CsNpCuS₃ (Cmcm) | MACE-MPA-0 (machine-learned potential) | volume 27.0 Å³/atom [observed: volume 25.55 Å³/atom (100 K, diffraction)]